First-principles data

Formula & Symmetry & Case & Theory & Remark & Result & expt. \\
\hline
RbAcS2 & P63/mmc & - & SevenNet-0 (machine-learned potential) & - & bulk modulus 25 GPa & - \\
double perovskite Ba2ScNbO6 & - & - & HSE06 hybrid DFT & - & calculated smallest direct gap 4.234 eV & - \\
Li3AgI4 & #121 & - & r2SCAN meta-GGA & - & lattice constant a 6.449 Å; lattice constant c 12.89 Å; density 3.943 g/cm³; mean distance to the nearest neighbour 2.780 Å & - \\
KCuS & #63 & - & WC & - & volume 21.3 Å³/atom & - \\
MgMnCo2 & #123 & - & r2SCAN+rVV10 & - & net magnetic moment 1.00 μB/atom & - \\
SrAgSi3 & #107 & (110) in-plane biaxial strain of -1.2% & r2SCAN meta-GGA & - & strain normal to the (110) plane 1.222 % & - \\
ordered Ba0.5Sr0.5LuSe3 & #8 & - & MACE-MPA-0+D3(BJ) (machine-learned potential) & - & volume 29.8 Å³/atom & - \\
CaRuGa2 & #123 & - & optB88-vdW & - & formation energy -0.38 eV/atom & - \\
SiC (silicon carbide) & #187 & - & BEEF-vdW & - & volume 14.9 Å³/atom & SiC (R3m): volume = 10.35 Å³/atom (diffraction) \\
MnPd2PtO6 & #65 & - & PET-OMat-S (machine-learned potential) & - & lowest optical phonon at the zone centre (negative if imaginary) 132.2 cm⁻¹ & - \\
IrNi2MgB & #123 & - & PET-OMat-S (machine-learned potential) & - & bulk modulus 176 GPa & - \\
Lu2Sn2O7 (lutetium stannate) & #12 & - & DFT (PBEsol) & - & transverse speed of sound in a polycrystal 2.318 km/s; elastic Debye temperature 312.0 K & - \\
RbBrF2 & #166 & (0001) in-plane biaxial strain of -2.25% & HISS & without LO-TO splitting & highest zone-center phonon frequency 495 cm-1 & - \\
ordered In0.5Ga0.5At3 & #5 & - & r2SCAN+D3(BJ) & doubtful & mean electron effective mass 0.79 m_e & - \\
CaY2Zn2Au & #107 & - & r2SCAN+D3(BJ)-ATM & - & formation energy -0.53 eV/atom & - \\
MgBeSn2P2As2 & #1 & (001) in-plane biaxial strain of +3% & HSE06 hybrid DFT & - & lowest optical phonon at the zone centre (negative if imaginary) 86.53 cm⁻¹ & - \\
RbCd2BO3BrCl & R3 & - & GAM & doubtful: it includes the strain energy of another functional's geometry & formation energy -1.54 eV/atom & - \\
CoNiSn4 & #123 & - & SevenNet-0 (machine-learned potential) & - & volume 20.5 Å³/atom & - \\
Ag3Co4Si4 & #217 & - & DFT (PBEsol) & - & formation energy -0.12 eV/atom & - \\
LuInSe2 & #38 & - & SevenNet-0 (machine-learned potential) & doubtful: it relaxed to a cell whose proportions differ from the given one's by over 8% & formation energy -1.03 eV/atom & - \\
HfCoGe2 & P4/nmm & - & HSE06 hybrid DFT & - & lowest optical phonon at the zone centre (negative if imaginary) 97.81 cm⁻¹ & - \\
Y2H2SeS3 & #6 & uniaxial [010] strain of -1.5% & vdW-DF3-opt1 & - & energy relative to the unstrained cell 1.198 meV/atom; uniaxial stress, positive in tension -1.157 GPa & - \\
TiMoReS6 & #8 & at p = 1.5 GPa & rVV10 & without LO-TO splitting & highest zone-center phonon frequency 406 cm-1 & - \\
Ca2CoO3 & #71 & - & DFT (PBEsol) & - & longitudinal speed of sound in a polycrystal 7.334 km/s; transverse speed of sound in a polycrystal 4.233 km/s; elastic Debye temperature 614.2 K & - \\
Cu2ZnCl4 & P-42m & - & DFT (PBEsol) & - & elastic Debye temperature 211.0 K & - \\
BaMgO2 & #129 & at p = 4 GPa & HSE06 hybrid DFT & - & calculated band gap 4.24 eV & - \\
YTaC2 & #166 & - & r2SCAN meta-GGA & - & calculated band gap 0.00 eV & - \\
GaTaO4 (gallium tantalate) & #65 & - & G0W0+BSE & - & binding energy of the lowest direct exciton 0.458 eV; refractive index at 589 nm with excitons 2.237 & - \\
MgHg2Te3 & Cmc21 & - & PET-OMAD-S (machine-learned potential) & without LO-TO splitting & highest zone-center phonon frequency 241 cm-1 & - \\
Cu2ZnSiS2Te2 & #5 & - & HSE06 hybrid DFT & - & calculated smallest direct gap 1.799 eV & - \\
WAlO4 & #12 & (001) in-plane biaxial strain of -1% & HSE06 hybrid DFT & - & lattice constant a 9.005 Å; lattice constant b 5.650 Å; lattice constant c 4.597 Å; density 7.812 g/cm³; mean distance to the nearest neighbour 1.892 Å; shortest distance from O to its first shell of neighbours 1.884 Å & WAlO4 (C2/m): a = 9.069, b = 5.705, c = 4.541 Å (X-ray diffraction, on the paper's own axes); unstrained WAlO4 (C2/m): density = 7.69 g/cm³ (single crystal) \\
ordered Sc0.5In0.25Al0.25N & #12 & - & PET-OMat-S (machine-learned potential) & - & volume 11.2 Å³/atom & - \\